Computed values

Task: estimate the SCAN result for Nb₃Ta (P2/m) (on the lattice of TaMo3).
Answer: DOS within ~0.2 eV of E_F 1.276 states/eV per atom

Task: estimate the TM result for IrKTe₂ (P3̄m1).
Answer: electron effective mass 0.29 m0

Task: estimate the r2SCAN+SOC result for GaTl₂La₃ (P3̄m1).
Answer: calculated band-gap energy 0.00 eV

Task: estimate the PET-MAD-S 1.6 (machine-learned potential) result for rock-salt HfN (Fm-3m) (+2.4% uniaxial strain along [111]).
Answer: mean atomic volume 11.7 A^3/atom
As measured, unstrained HfN (Fm-3m) has a volume of 11.53 Å³/atom (diffraction).